compound & space group & system & theory & remark & calculated E$_{gap}$ [eV] & expt. \\
\hline
Al$_{15}$C$_{8}$S$_{8}$Sb & #1 & spin-paired calculation & r2SCANh & - & 0.5 & - \\
La$_{4}$NiO$_{18}$Si$_{5}$ & #1 & - & r2SCAN0 & - & 3.5 & - \\
GePd$_{5}$Tb & #123 & - & GGA-PBEsol & 4f levels left out & 0.0 & - \\
Ge$_{8}$Mg$_{15}$N$_{32}$Si$_{8}$Sn & #1 & - & r2SCANh & - & 1.7 & - \\
Al$_{31}$GaSi$_{16}$Te$_{16}$ & #3 & - & HSEsol & - & 1.5 & - \\
LiIn3As2S2 & P-4m2 & start: HSE06 & G₀W₀@HSE06 with spin-orbit coupling & - & 1.4 & - \\
GeNi$_{15}$Zn$_{4}$ & #123 & - & r²SCAN & - & 0.0 & - \\
II-Nb$_{2}$Ni$_{4}$O$_{9}$ & - & - & r2SCAN+rVV10 & - & 1.9 & - \\
AgGaSe$_{3}$Zn & #20 & - & DD-RSH-CAM with spin-orbit coupling & - & 2.0 & - \\
Ca$_{7}$GaO$_{88}$Ta$_{32}$ & #1 & - & r²SCAN & - & 1.1 & - \\
Br$_{6}$CaPb$_{2}$ & #166 & - & G0W0 with spin-orbit coupling & - & 3.9 & - \\
HfSSe$_{2}$ & #11 & - & an optimally tuned hybrid with spin-orbit coupling & - & 1.4 & - \\
Sc4Mg3Cu & P4/mmm & - & LDA & - & 0.0 & - \\
BaLiN & #131 & - & HSE & - & 0.3 & - \\
BeGa2S4 & I-4 & - & HSE & - & 3.9 & - \\
Al$_{15}$MoO$_{32}$Zn$_{8}$ & #166 & - & r2SCANh & - & 3.2 & - \\
MoO$_{5}$Pb$_{2}$ & #12 & - & HSE & - & 4.1 & band gap = 4.25 eV (single crystal, optical absorption edge) \\
CaN$_{2}$Zr & #166 & - & HSE & - & 1.4 & - \\
GaInSe$_{4}$Zn & #82 & - & HSE & - & 2.2 & - \\
Cu2Ga2Se3S & C2 & - & HSEsol & - & 1.6 & CuGaS0.5Se1.5 (alloy, I-42d): optical gap = 1.67 eV (absorption) \\
Ag16In8Al7BSe32 & I-4 & - & HSEsol & - & 1.5 & - \\
Ag$_{2}$GeHgS$_{2}$Se$_{2}$ & #7 & - & DD-RSH-CAM with spin-orbit coupling & - & 1.5 & - \\
beta-W & - & - & GGA-PBEsol & - & 0.0 & band gap = 0 eV (β, a metal, no gap) \\
Au$_{2}$Sr & #74 & - & LDA & - & 0.0 & - \\
Al$_{7}$Cu$_{8}$InS$_{32}$Zn$_{16}$ & #121 & - & B3LYP & - & 3.0 & - \\
AsPSnZn & #24 & - & DD-r2SCANH with spin-orbit coupling & - & 1.1 & - \\
Zn8Ti7TaF48 & R-3 & - & r2SCAN0 & - & 0.0 & - \\
Li3BiBr6 & C2 & - & r2SCAN+rVV10 & - & 3.6 & - \\
LiNbO$_{3}$ & #62 & - & HSE & - & 3.9 & LiNbO3 (R3c): optical gap = 3.78 eV (single crystal, indirect, non-reduced crystal, optical absorption) \\
Hf$_{5}$NbSi$_{4}$ & #83 & - & r²SCAN & - & 0.0 & - \\
BiSe$_{3}$Y$_{6}$ & #11 & - & HSE & - & 0.0 & - \\
Al$_{7}$LuO$_{48}$Si$_{16}$ & #1 & - & HSE & - & 5.6 & - \\